First-principles data

Within PBE, Sr2CdTeO6 [C2/m, no. 12] is found to have a calculated band gap of 1.94 eV. In the lab, Sr2CdTeO6 (P21/c) shows a band gap of 3.8 eV (powder, diffuse reflectance).
Within r²SCAN, alpha-Ga (pressurized to 8 GPa) is found to have an average DOS within approximately ±0.2 eV of the Fermi level of 0.146 states/eV per atom.
Within PET-OMat-S (machine-learned potential), CrMn2Sn [Fm-3m, no. 225] (remark: without LO-TO splitting) is found to have a maximum zone-center phonon frequency (no LO-TO splitting) of 237 cm^-1.
Sn2ZrGeO8 [Pmm2, no. 25] was studied in PBE (remark: doubtful), where its average nearest-neighbor distance equals 1.992 Å, its unit-cell edge length a equals 3.392 Å and its average Sn-site bond length (4 nearest neighbors) equals 2.021 Å.